DFT results

Compound & Symmetry & System & Theory & Remark & Result & experiment \\
\hline
tetragonal Pt$_4$V & I4/m & - & DFT (PBEsol) & - & average volume per atom 15 Å3/atom & - \\
hexagonal NbScC$_2$ & P6$_3$/mmc & - & PBEsol+DMFT & - & largest screened d-shell local moment in the paramagnetic phase 0.071 Bohr magnetons; largest instantaneous d-shell magnetic moment 1.632 Bohr magnetons; quasiparticle mass enhancement 1.024 & - \\
hexagonal TiTa & P$\bar{6}$m2 & 1 + 1 superlattice & PBEsol+DMFT & - & theoretical bandgap energy 0.0 eV & - \\
HfI2Cl & Ama2 & - & optPBE-vdW & doubtful & D(E) averaged from about 0.4 eV below to about 0.4 eV above E$_F$ 0.523 states/eV per atom & - \\
monoclinic MoReB$_2$ & P2/c & 2 + 2 superlattice & DFT (PBEsol) & - & enthalpy of formation -0.4 eV per atom & - \\
tetragonal NbTaZrN & P4mm & 1 + 1 superlattice & LAK & - & optical reflectivity at a wavelength of 589 nm 52.21 %; real part of the complex refractive index at 589 nm 2.512; k (589 nm) 2.948; real part of the complex refractive index at 193 nm 1.566; k (193 nm) 2.374 & - \\
tetragonal Ta$_2$Si & I4/mcm & - & r2SCAN+SOC & - & D(E) averaged from about 0.4 eV below to about 0.4 eV above E$_F$ 0.484 states/eV per atom & - \\
hexagonal Pd$_6$CoZn & P$\bar{6}$m2 & 1 + 1 superlattice & SevenNet-l3i5 (machine-learned potential) & - & enthalpy of formation -0.1 eV per atom & - \\
tetragonal AlGa$_3$Ba & I4mm & - & DFT (PBEsol) & - & average volume per atom 22 Å3/atom & - \\
orthorhombic TaZn$_2$N$_3$ & Cmc2$_1$ & - & DFT-LDA & doubtful: it includes the strain energy of another functional's geometry & enthalpy of formation -1.0 eV per atom & - \\
tetragonal Ni$_2$CoFe & P4/mmm & - & r2SCAN meta-GGA & - & net magnetization 1.5 μB per atom & - \\
tetragonal Pd$_4$GeSi & P4/mmm & - & DFT (PBEsol) & - & enthalpy of formation -0.6 eV per atom & - \\
trigonal Sr$_2$Ag$_2$PBi & P3m1 & - & HSE06 hybrid DFT & - & theoretical bandgap energy 0.0 eV & - \\
orthorhombic Sc$_6$AsPS$_4$ & Pmmn & 2 + 2 superlattice & DFT (PBEsol) & - & D(E) averaged from about 0.4 eV below to about 0.4 eV above E$_F$ 0.421 states/eV per atom & - \\
cubic FeAlLa$_2$O$_6$ & Fm$\bar{3}$m & 1 + 1 superlattice & MACE-MPA-0 (machine-learned potential) & - & bulk modulus B 163 GPa & - \\
RhAuCd2In2 & P4mm & 1 + 1 superlattice & PET-MAD-S 1.6 (machine-learned potential) & - & θ$_D$ from the mean sound velocity 131.5 K & - \\
Hf2TaWSi2 & P21/m & 4 + 4 superlattice & PET-OMat-S (machine-learned potential) & - & average volume per atom 17 Å3/atom & - \\
orthorhombic Zr$_2$SiGe$_3$ & Amm2 & - & HISS & - & D(E) averaged from about 0.4 eV below to about 0.4 eV above E$_F$ 0.531 states/eV per atom & - \\
orthorhombic Ti$_2$SiGe & Pmc2$_1$ & 1 + 1 superlattice & r2SCAN meta-GGA & - & average volume per atom 15 Å3/atom & - \\
monoclinic GaIn$_3$Se$_2$S$_2$ & Pm & - & DFT (PBEsol) & - & hole effective mass (harmonic mean over directions) 0.378 m_0 & - \\
orthorhombic Ir$_2$Ru$_4$Zr$_3$Hf$_3$ & Pmma & 2 + 2 superlattice & HSE06 hybrid DFT & - & average volume per atom 17 Å3/atom & - \\
alpha-PtO2 & P-3m1 & - & HSE06 hybrid DFT & - & theoretical bandgap energy 2.9 eV & PtO2 (P-3m1): band gap = 1.3 eV (film, optical) \\
cubic La$_3$LuO & Pm$\bar{3}$m & - & SevenNet-l3i5 (machine-learned potential) & - & average volume per atom 27 Å3/atom & - \\
monoclinic Ti$_6$GeSb & C2/m & 2 + 2 superlattice & WC & - & average volume per atom 16 Å3/atom & - \\